Calculated properties

1. ordered Mg0.5Hg0.5S in R-3m: DFT (PBEsol) (remark: without LO-TO splitting) top zone-centre optical mode 382 1/cm
2. ZnMoZrHf in P4mm: vdW-DF3-opt2 density of electronic states g(E) within roughly 0.2 eV on either side of the Fermi level 0.882 states/eV per atom, ⟨vF⟩ 3.719 10⁵ m/s
3. tetragonal NbYO4 in I41/a: DFT (PBEsol) heat of formation -3.25 eV atom⁻¹
4. Na3HF2 in P-3m1: DFT (PBEsol) mean atomic volume 12.8 Å^3/atom
5. Ag2HgGeS2Se2 in C2: r2SCAN meta-GGA heat of formation -0.28 eV atom⁻¹
6. Sr2Cu2SSeF2 in P4mm: SevenNet-l3i5 (machine-learned potential) compression modulus 60 GPa
7. Sc4As3Se in Pm-3m: PET-OMAD-S (machine-learned potential) mean atomic volume 19.8 Å^3/atom
8. MgCN2 in R-3m, uniaxial strain ∥ [0001]: +3%: DD-r2SCANH theoretical Eg 6.16 eV
9. AsSAt in P21/m: DFT-LDA min. optical phonon freq. at Γ (imag. as negative) 51.73 1/cm
10. KFrI2 in R-3m: DFT (PBEsol) (remark: without LO-TO splitting) top zone-centre optical mode 103 1/cm
11. TaScO4 in C2/c: HSE06+BSE lowest direct exciton binding energy 0.471 eV, real part of the complex refractive index at 589 nm with excitonic effects 2.308
12. In2PdLaSi in Imm2: DFT (PBEsol) heat of formation -0.58 eV atom⁻¹
13. ordered InSe0.5S0.5 in Cm, uniaxial strain ∥ [010]: +1%: DFT-LDA theoretical Eg (direct) 1.212 eV
14. half-Heusler HfRhSb in F-43m: rSCAN heat of formation -1.05 eV atom⁻¹
15. GaAuZr in F-43m: evGW@r2SCAN theoretical Eg 0.90 eV
16. Cu4Mg4SrBa in Cmmm: PET-OMat-S (machine-learned potential) heat of formation -0.08 eV atom⁻¹
17. hexagonal VB2, shear strain of +4.5% between the [0001] and [1-100] directions: r2SCAN meta-GGA nearest-neighbor distance averaged over all atoms 1.895 Å, distance from vanadium to the closest atom in its first coordination shell 2.239 Å, maximum first-shell V–neighbour separation r_max 2.341 Å
18. WC-type NbN: PET-OMat-S (machine-learned potential) mean atomic volume 11.1 Å^3/atom; vs observed: volume = 10.44 Å³/atom (diffraction)
19. YLiCl4 in C2/m, uniaxial strain ∥ [010]: +1%: r2SCAN+D3(BJ) theoretical Eg 4.15 eV
20. Ba2SeH2 in P-3m1, P = 8 GPa: r2SCAN+D4 min. optical phonon freq. at Γ (imag. as negative) 84.06 1/cm, mean high-frequency relative permittivity 4.585, direction-averaged n(0) 2.141, birefringence (ne − no) -0.008
21. CuBa2N2 in I4/mmm: HSE06 hybrid DFT density of electronic states g(E) within roughly 0.2 eV on either side of the Fermi level 0.630 states/eV per atom
22. α-Pt2Si, shear strain of +1.8% between the [110] and [001] directions: HISS theoretical Eg 0.00 eV
23. BiAgCs2Br6 double perovskite, P = 2 GPa: DFT-LDA theoretical Eg 1.04 eV; vs observed: BiAgCs2Br6 (double perovskite, Fm-3m) at ambient pressure: band gap = 1.95 eV
24. ZnCs2F5 in P4/mmm, +1% equibiaxial strain in (001): DFT-LDA min. optical phonon freq. at Γ (imag. as negative) 64.33 1/cm
25. Zn2SeTe in R-3m: PET-MAD-S 1.6 (machine-learned potential) min. optical phonon freq. at Γ (imag. as negative) -52.49 1/cm
26. Au4PdCa in F-43m: HISS compression modulus 109 GPa
27. Cs2YLuS4 in P-3m1: r2SCAN+D3(BJ)-ATM static dielectric constant κ 11.2
28. MgSc2Au in P4/mmm: HSE06 hybrid DFT mean atomic volume 21.2 Å^3/atom
29. ordered Sn0.25Ge0.125Si0.625 in Pmm2: HISS direction-averaged hole mass mh (harmonic mean) 0.173 m_e, G_Hill 57.77 GPa, VRH Young's modulus 140.8 GPa, polycrystalline Poisson's ratio ν (Hill average) 0.219, Vickers hardness predicted by an empirical model 8.723 GPa, speed of sound (longitudinal, polycrystalline) 6.331 km s⁻¹
30. CaAg2S2 in I41/amd: vdW-DF mean atomic volume 23.0 Å^3/atom
31. PtMgSrGe2 in I-4m2: SOGGA11 heat of formation -0.74 eV atom⁻¹
32. Nb3V in Fm-3m: vdW-DF-cx mean atomic volume 16.6 Å^3/atom